DFT results

At the PET-OMat-S (machine-learned potential) level, InCuSnBi in P3m1 shows a lowest optical phonon at the zone centre (negative if imaginary) of 69.33 cm⁻¹. According to GGA-PBEsol, Ruddlesden-Popper strontium orthotitanate has a lowest optical phonon at the zone centre (negative if imaginary) of 114.1 cm⁻¹, a mean electronic relative permittivity of 5.053, a long-wavelength refractive index (mean over directions) of 2.248 and a birefringence (extraordinary less ordinary index) of -0.069. Experimentally, it has an electronic permittivity of 4.5 (powder, infrared reflectivity fit). According to GGA-PBEsol, CdZnO2 in P3m1 has a lowest optical phonon at the zone centre (negative if imaginary) of 32.93 cm⁻¹. At the PET-OMAD-S+D3(BJ) (machine-learned potential) level, PbCdI4 in P3m1 ((0001)-plane biaxial strain: +3.6%) shows a lowest optical phonon at the zone centre (negative if imaginary) of 21.13 cm⁻¹.